compound, symmetry, system, lab value, method, result
LaSe2, Immm, "(100) surface, 4.3 Å film", "LaSe2 (P21/c): band gap 1.06 eV (film, optical transmission)", HSE06, computed band gap 2.6 eV
Mg3S2Se, "Immm, #71", -, -, r2SCAN, lattice constant a 3.740 Å; lattice constant b 5.301 Å; lattice constant c 11.23 Å